Calculated properties

[GGA-PBE] Ti3V2Si3 (P63/mcm): V/N = 14.4 Å³ per atom
[r²SCAN+U] CdNi3Mn6F20 (P2): calculated energy band gap = 2.75 eV
[r²SCAN] Y3Np2Au2In4 (Pbam): V/N = 25.4 Å³ per atom
[r²SCAN+U] Mn3Ta6O11 (P-3m1): ΔH_f = -2.45 eV/atom
[r²SCAN] PbPdF8 (P-1): net spin moment = 0.00 μB per atom
[r²SCAN] SrRh2Cu3 (P6/mmm): ΔH_f = -0.06 eV/atom
[r²SCAN] Mn2Pd3Ag15 (R-3m): crystal density = 10.17 g/cm^3, energy relative to competing phases = 44 meV per atom, cohesive energy = 3.17 eV/atom, electronic DOS g(E_F) = 0.32 per eV per atom
[r²SCAN] Ni2PtP6 (P21/c): crystal density = 6.42 g/cm^3, energy relative to competing phases = 21 meV per atom, cohesive energy = 4.46 eV/atom, electronic DOS g(E_F) = 0.03 per eV per atom
[r²SCAN] ScZr2Ni9 (R-3m): net spin moment = 0.00 μB per atom
[GGA-PBE] MnRu3C (Pm-3m): V/N = 12.9 Å³ per atom
[r²SCAN] LaMgAl2 (I41/amd): V/N = 24.8 Å³ per atom
[r²SCAN] glaserite-type rubidium lutetium double phosphate: V/N = 16.0 Å³ per atom
[r²SCAN] Fe7Rh2Ga (P4/mmm): V/N = 12.4 Å³ per atom
[GGA-PBE] Ce3Mn2Ta2O12 (P1): crystal density = 7.04 g/cm^3, energy relative to competing phases = 68 meV per atom, cohesive energy = 6.69 eV/atom, electronic DOS g(E_F) = 0.70 per eV per atom
[GGA-PBE] LiThZn2Si2 (P-3m1): ΔH_f = -0.41 eV/atom
[r²SCAN+rVV10] Ga2Al2SeS3 (P3m1): crystal density = 3.42 g/cm^3, energy relative to competing phases = 86 meV per atom, cohesive energy = 4.06 eV/atom
[r²SCAN+rVV10] Cd13Sb10 (P1): incompressibility = 49 GPa
[r²SCAN] Ca3B2O4F4 (C2): calculated minimum vertical gap between the valence and conduction bands = 6.24 eV
[r²SCAN+U] potassium tetrafluoromanganate(III) (KMnF4) (Cmc21): V/N = 14.5 Å³ per atom [lab value: KMnF4 (P21/c): volume 14.15 Å³/atom (293 K, diffraction)]
[GGA-PBE] 3R-copper(I) aluminate: V/N = 10.2 Å³ per atom [lab value: volume 10.04 Å³/atom (diffraction)]
[the learned potential PET-OMATPES, at its own relaxed structure and not DFT's] GdTa2B6 (P63/mmc): MLIP-relaxed volume = 10.50 Å³ per atom, MLIP formation energy (MLIP-relaxed structures) = -0.640 eV/atom, MLIP energy above competing phases (MLIP-relaxed structures) = 111 meV per atom
[HSE] BaMg2Si2O7 (C2/c): V/N = 13.3 Å³ per atom [lab value: volume 13.19 Å³/atom (diffraction)]
[r²SCAN] CaFeSiO5 (C2/c): max. atomic moment = 2.98 μB, volume magnetization μ_0M = 0.00 T, E(lowest non-FM order) − E(FM) = -43.5 meV per magnetic atom
[r²SCAN+D4] phosphorus trichloride (PCl3) (Pnma): crystal density = 2.00 g/cm^3, energy relative to competing phases = 6 meV per atom